According to DFT-LDA, antifluorite Rb2S (Fm-3m) (at 4 GPa) has a volume of 31 Å³/atom. In experiments on Rb2S (Fm-3m) at ambient pressure, the volume is 37.31 Å³/atom (diffraction). According to DFT (PBEsol), TiRh3 (Pm-3m) has a volume of 14 Å³/atom. When it is measured, the volume is 13.96 Å³/atom (diffraction). At the PET-MAD-S 1.6 (machine-learned potential) level, zinc-blende BeS (F-43m) shows a volume of 14 Å³/atom. According to Tersoff (force field), B3 ZnO (ε_biax = +1.5% in the (111) plane) has a volume of 12 Å³/atom. Measurements on unstrained ZnO (P63mc) find a volume of 11.90 Å³/atom (293 K, diffraction). At the DFT (PBEsol) level, cubic LiI (Fm-3m) (ε_biax = -0.75% in the (001) plane) shows a volume of 25 Å³/atom. Measurements on unstrained LiI (Fm-3m) find a volume of 27.00 Å³/atom (diffraction). According to DFT (r2SCAN), bcc Rb (under an applied pressure of 6 GPa) has a volume of 47 Å³/atom. Experimentally, Rb (Im-3m) at ambient pressure has a volume of 88.70 Å³/atom (90 K, diffraction). According to DFT (PBE), tetragonal IrRhAl2 (P4/mmm) has a volume of 14 Å³/atom. At the DFT (r2SCAN) level, pyrite-type RhSe2 shows a volume of 18 Å³/atom. When RhSe2 (Pa-3) is measured, the volume is 17.84 Å³/atom (diffraction). At the DFT (PBEsol) level, EuGe2-type CaSi2 (P-3m1) shows a volume of 21 Å³/atom. Experiment gives it a volume of 22.25 Å³/atom (diffraction). According to DFT (PBEsol), LaAgSb2 (P4/nmm) (at 2 GPa) has a volume of 25 Å³/atom. According to DFT (PBEsol), BeZnS2 (R3m) has a volume of 17 Å³/atom. At the SevenNet-0 (machine-learned potential) level, CsCl-type SbIn (Pm-3m) shows a volume of 27 Å³/atom. Experiment gives SbIn (F-43m) a volume of 33.85 Å³/atom (diffraction). According to DFT (r2SCAN), cubic Li2PtIn (F-43m) has a volume of 16 Å³/atom. At the MS2 level, hcp Hf (P6_3/mmc) (under an applied pressure of 3 GPa) shows a volume of 21 Å³/atom. Measurements on Hf (P63/mmc) at ambient pressure find a volume of 22.38 Å³/atom (diffraction). According to DFT (PBE), cristobalite-type BPO4 has a volume of 11 Å³/atom. When it is measured, the volume is 10.38 Å³/atom (diffraction). According to DFT (PBEsol), Bi2O2Se (I4/mmm) has a volume of 18 Å³/atom. Experiment gives it a volume of 18.49 Å³/atom (diffraction).